{"formula": "α-Si2W", "case": "ε_biax = -2.4% in the (001) plane", "expt.": "unstrained Si2W (I4/mmm): volume 13.48 Å³/atom (diffraction)", "xc": "PET-MAD-S 1.6 (machine-learned potential)", "average volume per atom [Å^3/atom]": 12.8}
{"formula": "orthorhombic B2GaN3", "sg": "No. 44", "case": "ε_biax = +1.6% in the (001) plane", "xc": "DFT (PBEsol)", "E(ε) − E(0) [meV per atom]": 6.424, "mean in-plane stress σ∥ (positive = tensile) [GPa]": 8.762}
{"formula": "orthorhombic Hg3SeTe4Zn2", "sg": "No. 44", "xc": "DFT (r2SCAN)", "D_calc [g/cm3]": 6.987, "mean nearest-neighbour distance [Å]": 2.663, "a [Å]": 4.464, "unit cell dimension b [Å]": 22.30, "unit-cell edge length c [Å]": 6.311, "mean distance d_avg of the 4 nearest atoms from the Zn site [Å]": 2.661}
{"formula": "La2GeSiO7", "sg": "Cm", "case": "on the lattice of In2GeSiO7", "xc": "r²SCAN+D3(BJ)-ATM", "calculated lowest direct bandgap [eV]": 5.045}
{"formula": "orthorhombic AlGaO3", "sg": "No. 74", "case": "under 9 GPa", "xc": "PET-MAD-S 1.6 (machine-learned potential)", "average volume per atom [Å^3/atom]": 8.8}
{"formula": "monoclinic Al3InN4", "sg": "No. 8", "xc": "DFT (PBEsol)", "a [Å]": 11.78, "unit cell dimension b [Å]": 3.206, "unit-cell edge length c [Å]": 5.574, "D_calc [g/cm3]": 4.493, "mean nearest-neighbour distance [Å]": 1.920, "lattice angle β of the conventional cell [deg]": 117.8}
{"formula": "tetragonal INa", "sg": "No. 141", "expt.": "INa (Fm-3m): formation enthalpy -288 kJ/mol (298.16 K)", "xc": "r²SCAN+D4", "formation enthalpy [eV per atom]": -1.52}
{"formula": "trigonal Ge3Si", "sg": "No. 156", "xc": "MACE-MPA-0 (machine-learned potential)", "average volume per atom [Å^3/atom]": 22.7}
{"formula": "Cd8S4Se3Te", "sg": "Pm", "case": "+1% uniaxial strain along [001]", "xc": "MACE-MPA-0+D3(BJ) (machine-learned potential)", "average volume per atom [Å^3/atom]": 27.8}
{"formula": "B1 CaO", "case": "ε_biax = +3% in the (001) plane", "expt.": "unstrained CaO (NaCl structure, Fm-3m): smallest direct gap 6.88 eV (2 K, at X)", "xc": "GW (G₀W₀@PBEsol)", "calculated lowest direct bandgap [eV]": 5.769}
{"formula": "delafossite PdCoO2", "sg": "R-3m", "case": "-1.5% uniaxial strain along [1-100]", "xc": "DFT (PBEsol)", "remark": "doubtful", "density of states within about 0.2 eV of the Fermi energy [states/eV per atom]": 0.164}
{"formula": "CuLi2Sb", "sg": "Fm-3m", "xc": "DFT (r2SCAN)", "D_calc [g/cm3]": 5.227, "mean nearest-neighbour distance [Å]": 2.739, "a [Å]": 6.326, "mean distance d_avg of the 8 nearest atoms from the Cu site [Å]": 2.739}
{"formula": "RhCo", "sg": "P3m1", "case": "-1.2% biaxial strain in the (0001) plane", "xc": "DFT (PBEsol)", "average volume per atom [Å^3/atom]": 11.9}
{"formula": "trigonal InS3Zr2", "sg": "No. 164", "xc": "revPBE", "density of states within about 0.2 eV of the Fermi energy [states/eV per atom]": 0.474}
{"formula": "WSSe", "case": "sheet, -2.4% biaxial strain in its plane", "xc": "DFT (PBE)", "calculated lowest direct bandgap [eV]": 2.080}
{"formula": "trigonal CN2Nb6", "sg": "No. 162", "case": "P-31m configuration, 33% heteroatomic pairs", "xc": "WC", "remark": "doubtful: it includes the strain energy of another functional's geometry", "energy per atom referenced to the P312 atomic arrangement [meV per atom]": 5.831}
{"formula": "tetragonal AlGaP2", "sg": "No. 115", "xc": "SevenNet-l3i5 (machine-learned potential)", "formation enthalpy [eV per atom]": -0.54}
{"formula": "monoclinic CdO4Zn3", "sg": "No. 8", "case": "ε_biax = -2% in the (100) plane", "xc": "MACE-MPA-0 (machine-learned potential)", "E(ε) − E(0) [meV per atom]": 5.769, "mean in-plane stress σ∥ (positive = tensile) [GPa]": -3.495}
{"formula": "monoclinic S2Sb6Se3Te4", "sg": "No. 8", "xc": "DFT-LDA", "remark": "doubtful: it includes the strain energy of another functional's geometry", "formation enthalpy [eV per atom]": -0.20}
{"formula": "CaZn6O7", "sg": "Imm2", "xc": "DFT (PBE)", "average volume per atom [Å^3/atom]": 13.0}
{"formula": "cubic CaF2", "sg": "No. 225", "case": "+2% (001) biaxial strain, out-of-plane dimension fixed", "xc": "WC", "lowest Γ-point phonon frequency excluding acoustic modes (imaginary reported as negative) [cm-1]": 239.3}
{"formula": "triclinic SSe", "sg": "No. 1", "case": "P1 configuration, 67% heteroatomic pairs", "xc": "PBE+D3(BJ)", "ΔE relative to the C2 ordered structure (100% unlike pairs) [meV per atom]": -9.584}
{"formula": "ZnO", "sg": "F-43m", "expt.": "ZnO (P63mc): hole mass 0.59 m_e (overall value)", "xc": "PBE+D4+U", "direction-averaged hole mass mh (harmonic mean) [m0]": 0.532}
{"formula": "monoclinic Cd5HgS6", "sg": "No. 8", "case": "ε_biax = +0.5% in the (001) plane", "xc": "DFT (PBEsol)", "E(ε) − E(0) [meV per atom]": 0.286, "mean in-plane stress σ∥ (positive = tensile) [GPa]": 0.499}